First-principles data

compound  symmetry  case  lab value  method  remark  polycrystalline longitudinal elastic wave velocity v_l [km s⁻¹]  aggregate shear-wave velocity V_S [km s⁻¹]  Debye temperature Θ_D from the average sound velocity [K]
Cs2NaInF6  Fm-3m  -  -  MACE-MPA-0 (machine-learned potential)  -  3.454  1.951  243.8
CrSe  Fm-3m  at 3 GPa  -  SevenNet-0 (machine-learned potential)  -  3.639  1.853  232.3
ErYAgCd  F-43m  -  -  PET-OMat-S (machine-learned potential)  -  3.459  1.811  206.6
ScFe2  Fd-3m  -  -  PET-OMat-S (machine-learned potential)  -  5.337  3.257  444.1
TaNbCo4  F-43m  -  -  MACE-MPA-0 (machine-learned potential)  -  5.574  2.643  378.7
Hf3MoC4  Pm-3m  -  -  MACE-MPA-0 (machine-learned potential)  -  7.072  4.202  605.8
Lu4Bi3P  Pm-3m  on the lattice of Lu4Sb3P  -  PET-MAD-S 1.6 (machine-learned potential)  -  3.558  2.040  228.2
C15 LaPt2  Fd-3m  -  Debye temperature 236 K  PET-MAD-S 1.6 (machine-learned potential)  -  3.514  1.639  202.3
L12 Pd3Mn  Pm-3m  -  -  MACE-MPA-0 (machine-learned potential)  -  4.628  2.361  316.6
GaP  -  on the lattice of InP  unstrained GaP (sphalerite, F-43m): Debye temperature 446 K  PET-OMat-S (machine-learned potential)  -  4.434  3.236  348.8
GaSb  F-43m  on the lattice of InSb  unstrained GaSb (zincblende, F-43m): Debye temperature 269 K (calorimetric, low-temperature limit)  GGA-PBE  doubtful  2.959  2.042  199.3
Cu  -  -  longitudinal speed of sound 5010 m/s (298 K, rolled), transverse speed of sound 2.325 km/s (polycrystal, 295 K), Debye temperature 310 K (fcc, X-ray diffraction)  CHGNet 0.3.0 (machine-learned potential)  -  4.877  1.867  276.7
LiCdBi  F-43m  on the lattice of LiMgBi  -  PET-OMat-S (machine-learned potential)  -  3.216  1.823  202.0
NbN  Fm-3m  on the lattice of ZrN  unstrained NbN (Fm-3m): Debye temperature 363 K (calorimetric, heat capacity); unstrained NbN (hexagonal epsilon-NbN, P63/mmc): longitudinal speed of sound 8.77 km/s (ceramic, 300 K, ultrasonic interferometry), transverse speed of sound 4.91 km/s (ceramic, 300 K, ultrasonic interferometry)  PET-OMat-S (machine-learned potential)  -  6.272  3.132  455.2
ZrN  Fm-3m  on the lattice of NbN  unstrained ZrN (Fm-3m): Debye temperature 515 K (calorimetric, heat capacity)  PET-OMat-S (machine-learned potential)  -  8.613  4.539  678.3
full-Heusler TaCo2Sn  -  -  -  r²SCAN  doubtful: the cell is unstable against strain in DFT  5.260  2.830  385.2
β-HgS  F-43m  -  HgS (cinnabar, P3121): longitudinal speed of sound 2.4 km/s, transverse speed of sound 1.27 km/s; HgS (phase not stated): Debye temperature 152 K (calorimetric, extrapolated to 0 K)  DFT-LDA  -  3.367  1.432  165.2
Mo3Pt  Pm-3m  -  -  EAM (force field)  -  3.536  1.519  200.3
GaAs  Fm-3m  on the lattice of InAs  unstrained GaAs (F-43m): longitudinal speed of sound 5150 m/s, transverse speed of sound 3.35 km/s (300 K); unstrained GaAs (zincblende, F-43m): Debye temperature 344 K (300 K)  GFN1-xTB (tight binding)  -  3.954  1.786  222.8
rocksalt PbTe  Fm-3m  -  longitudinal speed of sound 2910 m/s (rock-salt, ultrasonic), transverse speed of sound 1610 m/s (rock-salt, ultrasonic), Debye temperature 135.2 K (rocksalt, overall value, powder X-ray diffraction)  DFT-LDA  -  3.214  1.861  193.2
Y6AlGaC2  Fm-3m  -  -  GGA-PBEsol  -  5.952  3.699  430.5
L12 Ni3Au  -  -  -  MACE-MPA-0 (machine-learned potential)  -  4.738  2.490  355.6
CoSi  P213  on the lattice of RhSi  unstrained CoSi (P213): Debye temperature 625 K (single crystal, from elastic constants, from measured low-temperature elastic constants)  GGA-PBEsol  -  4.281  3.126  429.8
CsCl-type NiZr  -  -  NiZr (CrB type, Cmcm): Debye temperature 270 K  PET-OMat-S (machine-learned potential)  -  4.565  1.555  206.9
cubic CoZrF6  Fm-3m  -  -  MACE-MPA-0 (machine-learned potential)  -  6.029  2.859  371.8
cubic RbPbI3  -  -  -  PET-OMat-S (machine-learned potential)  -  2.298  1.200  107.2
CuCo2Te4  Fd-3m  -  -  MACE-MPA-0 (machine-learned potential)  -  3.885  2.026  240.3
K2BiNbO6  Fm-3m  -  -  SevenNet-l3i5 (machine-learned potential)  -  6.520  3.855  524.3
LuIn3  Pm-3m  -  Debye temperature 151 K (single crystal, Grüneisen-Bloch fit to resistivity)  PET-OMAD-S (machine-learned potential)  -  3.095  1.453  170.7
α-CsCl  -  -  longitudinal speed of sound 2.809 km/s (CsCl type, 298 K, Hill average from single-crystal constants, ultrasonic pulse), transverse speed of sound 1.586 km/s (CsCl type, 298 K, Hill average from single-crystal constants, ultrasonic pulse), Debye temperature 159 K (CsCl structure, 298 K, from elastic constants)  SevenNet-0 (machine-learned potential)  -  2.370  1.232  122.8
La2Mn2O7  Fd-3m  on the lattice of Y2Mn2O7  -  SevenNet-l3i5 (machine-learned potential)  -  7.533  3.365  499.9
L12 Au3Ni  Pm-3m  -  -  EAM (force field)  -  3.534  1.497  201.7